Calculated properties

When Fe3Ni4Hg (Pmmm) is calculated with GGA-PBE, the energy of formation is 0.1 eV per atom.
We ran rSCAN on a 2D sheet of MoReS2Se2 (remark: doubtful: it includes the strain energy of another functional's geometry) and found that its energy of formation is -0.6 eV per atom.
We ran r2SCAN meta-GGA on RhPtAl2 (P4/mmm) and found that its energy of formation is -1.1 eV per atom.
When TiMo3Te8 (Imm2) is calculated with GGA-PBE (remark: doubtful: it includes the strain energy of another functional's geometry), the energy of formation is -0.3 eV per atom.
When 1T-ZrSe2 (P-3m1) is calculated with DFT-LDA (remark: doubtful: it includes the strain energy of another functional's geometry), the energy of formation is -1.3 eV per atom.
When PbSi4C5 (P3m1) is calculated with DFT-LDA (remark: doubtful: it includes the strain energy of another functional's geometry), the energy of formation is 0.3 eV per atom.
We ran r2SCAN meta-GGA on YGa2N3 (P3m1) and found that its energy of formation is -0.8 eV per atom.
When ordered Sn0.5Ge0.5P (R3m) is calculated with MACE-MPA-0+D3(BJ) (machine-learned potential), the energy of formation is 0.1 eV per atom.
Experimentally, GeO2 (P3121) has a formation enthalpy of -550 kJ/mol, or -1.9 eV/atom (298 K, thermochemical tables). We ran GGA-PBE on germanium(IV) oxide (I-4m2) and found that its energy of formation is -1.6 eV per atom.
We ran MACE-MPA-0 (machine-learned potential) on HfSiN2O (Cm) and found that its energy of formation is -1.9 eV per atom.
When ZnO (wurtzite, P63mc) is measured, the formation enthalpy is -83.17 kcal/mol. When ZnO (P63mc) is calculated with RPBE (remark: doubtful: it includes the strain energy of another functional's geometry), the energy of formation is -1.3 eV per atom.
When YLuAl2O6 (P21/c) is calculated with GGA-PBE (remark: doubtful: it includes the strain energy of another functional's geometry), the energy of formation is -3.0 eV per atom.
We ran GGA-PBE on L21 MnNi2Ge and found that its energy of formation is -0.2 eV per atom.
When Ga3NPAs (P3m1) is calculated with PET-MAD-S 1.6 (machine-learned potential), the energy of formation is -0.3 eV per atom.
We ran DFT-LDA on Na2TaNbO6 (R-3) (remark: doubtful: it includes the strain energy of another functional's geometry) and found that its energy of formation is -2.9 eV per atom.
We ran GGA-PBE on LiTiPd2 (Fm-3m) (remark: doubtful: it includes the strain energy of another functional's geometry) and found that its energy of formation is -0.5 eV per atom.
We ran GGA-PBEsol on LaYAl2O6 (Pm) (remark: doubtful: it includes the strain energy of another functional's geometry) and found that its energy of formation is -3.3 eV per atom.
We ran WC on ordered NiSn0.75Si0.25 (Pm) (remark: doubtful: it includes the strain energy of another functional's geometry) and found that its energy of formation is -0.3 eV per atom.
We ran GGA-PBE on ZnSiN2 (R3m) (remark: doubtful: it includes the strain energy of another functional's geometry) and found that its energy of formation is -0.5 eV per atom.
We ran GGA-PBE on Nb4Ni3Zn5 (P63/mmc) and found that its energy of formation is -0.1 eV per atom.
We ran MACE-MPA-0 (machine-learned potential) on ordered Ba0.5Ca0.5TiO3 (Imm2) and found that its energy of formation is -3.2 eV per atom.
We ran GGA-PBEsol on Sc3GaAl2N6 (Amm2) and found that its energy of formation is -1.4 eV per atom.
When manganese silicon nitride (Pna21) (FM) is calculated with GGA-PBEsol, the energy of formation is -0.7 eV per atom.
When TaVW2 (Pmmm) is calculated with rSCAN (remark: doubtful: it includes the strain energy of another functional's geometry), the energy of formation is -0.1 eV per atom.